Simulation summary

We ran GGA-PBE on orthorhombic tridymite (silicon(IV) oxide) [C2221] ((001) plane strained biaxially by -2.4%) and found that its volume is 15.0 Å³/atom. Experiment gives unstrained SiO2 (C2221) a volume of 15.08 Å³/atom (diffraction).
When CoNi [P4/nmm] is calculated with EAM (force field), the volume is 11.0 Å³/atom.